cubic Ba2NdIn intermetallic (space group Fm-3m) | DFT (PBE) | crystallographic density D_x 5.348 g/cc | average distance from each atom to its closest neighbor 3.775 angstrom | unit-cell parameter a 8.719 angstrom | ⟨d_NN⟩ (Ba site, 8-fold coordination) 3.775 angstrom
HfTiC2 (space group R-3m) | DFT (PBE) | crystallographic density D_x 9.082 g/cc | average distance from each atom to its closest neighbor 2.235 angstrom | unit-cell parameter a 3.192 angstrom | lattice parameter c 15.56 angstrom | ⟨d_NN⟩ (Ti site, 6-fold coordination) 2.215 angstrom
PbSb2O6-type strontium metaantimonate | DFT (PBEsol) | crystallographic density D_x 5.452 g/cc | average distance from each atom to its closest neighbor 2.058 angstrom | unit-cell parameter a 5.286 angstrom | lattice parameter c 5.376 angstrom | ⟨d_NN⟩ (Sb site, 6-fold coordination) 1.998 angstrom [experiment: a = 5.272, c = 5.366 Å (294 K, diffraction)]
tetragonal lead hafnium tin oxide Pb2HfSnO6 (space group P4/mmm) | DFT (PBE) | crystallographic density D_x 9.433 g/cc | average distance from each atom to its closest neighbor 2.230 angstrom | unit-cell parameter a 4.156 angstrom | lattice parameter c 8.232 angstrom | ⟨d_NN⟩ (Sn site, 6-fold coordination) 2.064 angstrom
rhombohedral cadmium zinc oxide CdZn5O6 (space group R3) | DFT (PBEsol) | crystallographic density D_x 5.927 g/cc | average distance from each atom to its closest neighbor 1.988 angstrom | unit-cell parameter a 5.717 angstrom | lattice parameter c 15.90 angstrom | ⟨d_NN⟩ (Cd site, 4-fold coordination) 2.177 angstrom
trigonal HgSbS2 (space group P3m1) | DFT (PBE) | crystallographic density D_x 5.332 g/cc | average distance from each atom to its closest neighbor 2.587 angstrom | unit-cell parameter a 4.839 angstrom | lattice parameter c 5.934 angstrom | ⟨d_NN⟩ (S site, 4-fold coordination) 2.766 angstrom
tetragonal Pb2OTe (space group P-4m2) | rev-vdW-DF2 | crystallographic density D_x 8.801 g/cc | average distance from each atom to its closest neighbor 2.933 angstrom | unit-cell parameter a 5.050 angstrom | lattice parameter c 4.129 angstrom | ⟨d_NN⟩ (Te site, 4-fold coordination) 2.933 angstrom
hexagonal-diamond Ge (space group P63/mmc) | DFT-LDA | crystallographic density D_x 5.427 g/cc | average distance from each atom to its closest neighbor 2.431 angstrom | unit-cell parameter a 3.963 angstrom | lattice parameter c 6.535 angstrom | ⟨d_NN⟩ (Ge site, 4-fold coordination) 2.435 angstrom [experiment: Ge (P63/mmc): a = 3.986, c = 6.577 Å (nanostructure, synchrotron X-ray diffraction); Ge (cubic, Fd-3m): density = 5.323 g/cm³ (298 K)]
SnZn2Se2Te (space group P3m1) | rev-vdW-DF2 | crystallographic density D_x 5.512 g/cc | average distance from each atom to its closest neighbor 2.605 angstrom | unit-cell parameter a 4.071 angstrom | lattice parameter c 11.23 angstrom | ⟨d_NN⟩ (Zn site, 6-fold coordination) 3.011 angstrom
rhombohedral lead phosphide Pb5P (space group R32) | DFT (PBEsol) | crystallographic density D_x 10.84 g/cc | average distance from each atom to its closest neighbor 3.346 angstrom | unit-cell parameter a 5.845 angstrom | lattice parameter c 16.57 angstrom | ⟨d_NN⟩ (P site, 12-fold coordination) 3.369 angstrom
tetragonal K2Mn2PAs (space group P4mm) | DFT (PBE) | crystallographic density D_x 2.816 g/cc | average distance from each atom to its closest neighbor 2.717 angstrom | unit-cell parameter a 4.063 angstrom | lattice parameter c 10.50 angstrom | ⟨d_NN⟩ (K site, 13-fold coordination) 3.722 angstrom
hexagonal AlB3P4 (space group P-6m2) | PBE+D3(BJ) | crystallographic density D_x 2.167 g/cc | average distance from each atom to its closest neighbor 1.980 angstrom | unit-cell parameter a 3.430 angstrom | ⟨d_NN⟩ (P site, 3-fold coordination) 1.980 angstrom
monoclinic ordered Ge0.5Sn0.5O2 (space group P21) | DFT (PBE) | crystallographic density D_x 3.595 g/cc | average distance from each atom to its closest neighbor 1.792 angstrom | unit-cell parameter a 5.417 angstrom | lattice parameter b 9.144 angstrom | lattice parameter c 5.449 angstrom | β (conventional cell) 119.1 °
monoclinic hafnium palladium selenide HfPdSe4 (space group P2/m) | rev-vdW-DF2 | crystallographic density D_x 7.333 g/cc | average distance from each atom to its closest neighbor 2.588 angstrom | unit-cell parameter a 5.879 angstrom | lattice parameter b 3.752 angstrom | lattice parameter c 6.170 angstrom | β (conventional cell) 91.52 °
hexagonal barium mercury lead selenide BaHgPbSe3 (space group P-6) | DFT (PBE) | crystallographic density D_x 5.048 g/cc | average distance from each atom to its closest neighbor 2.945 angstrom | unit-cell parameter a 7.623 angstrom | lattice parameter c 5.112 angstrom | ⟨d_NN⟩ (Ba site, 6-fold coordination) 3.303 angstrom
orthorhombic titanium cobalt silicide TiCoSi4 (space group Amm2) | DFT-LDA | crystallographic density D_x 4.848 g/cc | average distance from each atom to its closest neighbor 2.410 angstrom | unit-cell parameter a 3.569 angstrom | lattice parameter b 3.439 angstrom | lattice parameter c 12.23 angstrom | ⟨d_NN⟩ (Co site, 10-fold coordination) 2.483 angstrom